DD-r2SCANH run on Cs1 H1 P1 (P1), K on the Cs site (K_Cs) (10-fold site), 1 in 12 finished: calculated widest gap near the Fermi level = 3.853 eV, calculated gap between filled and empty levels = 3.853 eV
HISS run on O4 Si1 Sn1 (Cmmm), Ge on the Sn site (Ge_Sn), 1 in 4 finished: calculated widest gap near the Fermi level = 5.762 eV, calculated gap between filled and empty levels = 5.762 eV
RS-DDH run on S1 Se1 Sn1 (P63mc) finished: calculated widest gap near the Fermi level = 1.516 eV, calculated gap between filled and empty levels = 1.516 eV; vs measured: S1 Se1 Sn1 (alloy, P-3m1): band gap = 1.59 eV (nanostructure, diffuse reflectance)
DFT-HSE06 run on Ag1 In1 Te2 (I-42d), Au on the In site (Au_In), 1 in 8 finished: calculated widest gap near the Fermi level = 0.712 eV, calculated gap between filled and empty levels = 0.000 eV; vs measured: undoped Ag1 In1 Te2 (chalcopyrite, I-42d): band gap = 0.97 eV (300 K)